DFT results

| crystal | symmetry | method | result | measured |
|---|---|---|---|---|
| BaSrBeP$_{2}$ | C2/m | r2SCAN meta-GGA | ΔH$_{f}$ -1.07 eV per atom | - |
| R-manganese dioxide | - | r2SCAN meta-GGA | magnetic moment 0.00 μ_B/atom | - |
| Li$_{2}$SiTeO$_{6}$ | P-31c | HSE06 hybrid DFT | theoretical energy band gap 5.75 eV | - |
| YBC | Cmcm | HSE06 hybrid DFT | ΔH$_{f}$ -0.46 eV per atom | - |
| Be$_{3}$CrO$_{5}$H | P-3m1 | r2SCAN+rVV10 | mass density 3.60 g/cm3 | - |
| tricobalt phosphide | Cmcm | r2SCAN meta-GGA | average volume per atom 10.4 Å³ per atom | - |
| PdPtF$_{6}$ | R-3 | DFT (PBE) | average volume per atom 14.2 Å³ per atom | volume = 13.11 Å³/atom (diffraction) |
| K$_{2}$AgCuO$_{4}$ | Pmmm | HSE06 hybrid DFT | theoretical minimum direct band gap 2.76 eV | - |
| TlInBrCl | P2$_{1}$/m | r2SCAN+rVV10 | magnetic moment 0.00 μ_B/atom | - |
| Ti$_{7}$N$_{8}$ | Fm-3m | DFT (PBE) | mass density 4.96 g/cm3; energy above the convex hull of competing phases 10 meV atom⁻¹; cohesive energy per atom 6.87 eV per atom; N(E$_{F}$) 0.35 per eV per atom | - |
| Eu$_{6}$Sn$_{2}$NCl | Fm-3m | r2SCAN meta-GGA | ΔH$_{f}$ -1.14 eV per atom | - |
| 1T-titanium disulfide | - | r2SCAN+rVV10 | mass density 3.22 g/cm3; energy above the convex hull of competing phases -27 meV atom⁻¹; cohesive energy per atom 5.20 eV per atom | density = 3.27 g/cm³ (C6), cohesive energy = 326.2 kcal/mol (CdI2 type) |